Computed values

Within PET-OMat-S+D3(BJ) (machine-learned potential), NaCl-type GaN ((111) in-plane biaxial strain of -1%) is found to have a volume of 9.4 Å³ per atom. Experimentally, unstrained GaN (P63mc) has a volume of 11.52 Å³/atom (diffraction).
tetragonal W2SiP (space group P4mm, tetragonal) was studied in r2SCAN+D3(BJ)-ATM, where its volume equals 13.8 Å³ per atom.
Within r2SCAN meta-GGA, monoclinic Pt5Li (space group C2/m, monoclinic) is found to have a volume of 14.7 Å³ per atom.
monoclinic ScInY2N4 (space group C2/m, monoclinic) was studied in DFT (PBEsol), where its volume equals 13.1 Å³ per atom.
2H-GaP (at a pressure of 1 GPa) was studied in PBEsol+D4, where its volume equals 19.5 Å³ per atom. As measured, GaP (F-43m) at ambient pressure has a volume of 20.24 Å³/atom (diffraction).
BaSrLaRuO6 (space group R3) was studied in DFT-LDA (remark: not the ground state), where its volume equals 14.6 Å³ per atom.
Within PET-OMat-S (machine-learned potential), orthorhombic K3VO4 (space group Imm2, orthorhombic) is found to have a volume of 20.9 Å³ per atom. Experimentally, K3VO4 (I-42m) has a volume of 17.82 Å³/atom (diffraction).
Within DFT (PBEsol), tetragonal BaYSb (space group P4/nmm, tetragonal) is found to have a volume of 34.5 Å³ per atom.
monoclinic Y3Zn2CdIn6 (space group C2/m, monoclinic) was studied in SOGGA11, where its volume equals 24.5 Å³ per atom.
Within PET-OMAD-S (machine-learned potential), SnHfO3 (space group R3m) (-3% biaxial strain in the (0001) plane) is found to have a volume of 13.7 Å³ per atom.
tetragonal ordered SrS0.5Se0.5 (space group P4/mmm, tetragonal) ((110) in-plane biaxial strain of -0.75%) was studied in optB86b-vdW, where its volume equals 28.4 Å³ per atom.
Within mBEEF, orthorhombic RbSr2TaO5 (space group Immm, orthorhombic) is found to have a volume of 16.3 Å³ per atom.
AgAlO2 (space group P63/mmc) (+2.25% uniaxial strain along [1-100]) was studied in PET-OMAD-S+D3(BJ) (machine-learned potential), where its volume equals 10.9 Å³ per atom. Measurements on unstrained AgAlO2 (P63/mmc) find a volume of 11.09 Å³/atom (diffraction).
Within HSE06 hybrid DFT, rhombohedral AuGaO2 (space group R-3m, rhombohedral) is found to have a volume of 12.0 Å³ per atom.
Within HSE06 hybrid DFT, monoclinic In3GaN2Sb2 (space group C2/m, monoclinic) is found to have a volume of 20.2 Å³ per atom.
CuAl2-type Ta2Ni (space group I4/mcm, tetragonal) was studied in vdW-DF, where its volume equals 16.1 Å³ per atom. Experimentally, it has a volume of 15.55 Å³/atom (diffraction).
monoclinic ZnHg3TeSe3 (space group Cm, monoclinic) was studied in PET-OMat-S (machine-learned potential), where its volume equals 30.3 Å³ per atom.
monoclinic In2Ga2Te5Se (space group Cm, monoclinic) was studied in HSE06+D3(BJ), where its volume equals 29.3 Å³ per atom.
Within PET-OMAD-S (machine-learned potential), hexagonal ordered Hf0.5Ti0.5B2 (space group P6/mmm, hexagonal) (superlattice period 1 + 1) is found to have a volume of 9.1 Å³ per atom.
Within r2SCAN meta-GGA, monoclinic Nb2Ta (space group C2/m, monoclinic) (under uniaxial strain of +0.5% in the [100] direction) is found to have a volume of 18.0 Å³ per atom.
Within MACE-MPA-0 (machine-learned potential), trigonal LiPt2Au9 (space group P-3m1, trigonal) is found to have a volume of 17.3 Å³ per atom.
Within HSE06 hybrid DFT, orthorhombic CrB4 (space group Immm, orthorhombic) ((001) in-plane biaxial strain of +1.6%) is found to have a volume of 7.5 Å³ per atom. As measured, unstrained CrB4 (Immm) has a volume of 7.45 Å³/atom (diffraction).
Within DFT (PBEsol), trigonal In4Ga2P5As (space group P3m1, trigonal) is found to have a volume of 24.1 Å³ per atom.
Within GAM, LaPt2Ge2 (space group I4/mmm) is found to have a volume of 20.1 Å³ per atom.